Calculated properties

We ran DFT (r2SCAN) on rhombohedral Hf2BO in R-3m and found that its volume is 12.9 Å³ per atom.
Measurements on RhSi (P21/c) find a volume of 13.04 Å³/atom (diffraction). We ran DFT (r2SCAN) on monoclinic rhodium silicide in P2_1/c and found that its volume is 13.7 Å³ per atom.
We ran DFT (r2SCAN) on Ba6Zn2MnHfMo2O18 in I4/mmm and found that its volume is 13.3 Å³ per atom.
We ran DFT (r2SCAN) on cubic CsY3F10 (cesium yttrium fluoride) in Fm-3m and found that its volume is 14.2 Å³ per atom.